Computed values

GFN1-xTB (tight binding) run on Ga6As5Sb [Cm] finished: mean atomic volume = 26 Å^3/atom
DFT (r2SCAN) run on Ta₃Ru [Fm3̄m] finished: mean atomic volume = 17 Å^3/atom
PET-MAD-S 1.6 (machine-learned potential) run on ScInCrO₆ [Fmm2] finished: mean atomic volume = 12 Å^3/atom
HSE03 run on TaTiSi [P4/mbm] finished: mean atomic volume = 16 Å^3/atom
DFT (r2SCAN) run on CsO [Cmce] finished: mean atomic volume = 26 Å^3/atom [measured: CsO (Immm): volume 26.11 Å³/atom (diffraction)]
DFT (r2SCAN) run on Ti₃CoPd₂ [P4/mmm] (remark: doubtful: it relaxed to a cell whose proportions differ from the given one's by over 8%) finished: mean atomic volume = 15 Å^3/atom
DFT (r2SCAN) run on In2Ga4As3Sb3 [P31m] finished: mean atomic volume = 28 Å^3/atom
hybrid DFT (HSE06) run on Tl₈S₂TeSe [P1̄] (remark: doubtful: it relaxed to a cell whose proportions differ from the given one's by over 8%) finished: mean atomic volume = 35 Å^3/atom
SevenNet-0 (machine-learned potential) run on TiSn₇O₁₆ [C2] finished: mean atomic volume = 12 Å^3/atom
LDA+SOC run on Ba₂IrZn₆ [P3̄m1] finished: mean atomic volume = 20 Å^3/atom
PET-OMat-S (machine-learned potential) run on TaVCo₁₀Cu₄ [Cmmm] finished: mean atomic volume = 12 Å^3/atom
rigid-ion Morse (force field) run on Ge2SnSiO8 [Imm2] finished: mean atomic volume = 10 Å^3/atom
DFT-LDA run on At₂Br [C2] finished: mean atomic volume = 39 Å^3/atom
DFT (PBEsol) run on Cd₂Zn₄STe₂Se₃ [Cm] finished: mean atomic volume = 26 Å^3/atom
rev-vdW-DF2 run on ordered Nb₃Se₀.₅S₁.₅ [Amm2] finished: mean atomic volume = 18 Å^3/atom
PET-OMAD-S (machine-learned potential) run on KRbNbBr₂I₄ [C2] finished: mean atomic volume = 36 Å^3/atom
rev-vdW-DF2 run on SbAs₃ [Fdd2] finished: mean atomic volume = 24 Å^3/atom
hybrid DFT (HSE06) run on ordered Cs₀.₂₅Rb₀.₇₅F₂ [Immm] finished: mean atomic volume = 20 Å^3/atom
r2SCAN+D3(BJ) run on aluminum monosulfide [C2/m] finished: mean atomic volume = 22 Å^3/atom
MACE-MPA-0 (machine-learned potential) run on Ba₂InSnAs [P2₁/m] finished: mean atomic volume = 39 Å^3/atom
DFT (r2SCAN) run on Sc₄InSeS₂ [P2/m] finished: mean atomic volume = 20 Å^3/atom
DFT (r2SCAN) run on Sc₂Pt₂Pd₂ZnCd [P4̄m2] finished: mean atomic volume = 16 Å^3/atom
r2SCAN+D3(BJ) run on Hf3S2SeTe3 [R3] finished: mean atomic volume = 27 Å^3/atom
DFT (PBEsol) run on Sc5SiS4 [I4/m] finished: mean atomic volume = 18 Å^3/atom
DFT (PBEsol) run on Cs₂CuMnI₂Cl₄ [Fmmm] finished: mean atomic volume = 30 Å^3/atom
DFT (r2SCAN) run on CaYPt2 [P4/mmm] finished: mean atomic volume = 21 Å^3/atom
MACE-MPA-0 (machine-learned potential) run on VSn₂O₆ [C2/m] finished: mean atomic volume = 12 Å^3/atom
DFT (r2SCAN) run on HfTiTa₂Ge₂ [I4mm] finished: mean atomic volume = 18 Å^3/atom
DFT (r2SCAN) run on InAu₂Sb [P4/mmm] finished: mean atomic volume = 23 Å^3/atom
hybrid DFT (HSE06) run on KClF₆ [R3̄] finished: mean atomic volume = 15 Å^3/atom
PET-OMat-S (machine-learned potential) run on AgNi₃PdSn [R3m] finished: mean atomic volume = 15 Å^3/atom
EAM (force field) run on Cu₂PdCo₄Pt [P4/mmm] (remark: doubtful: it relaxed to a cell whose proportions differ from the given one's by over 8%) finished: mean atomic volume = 12 Å^3/atom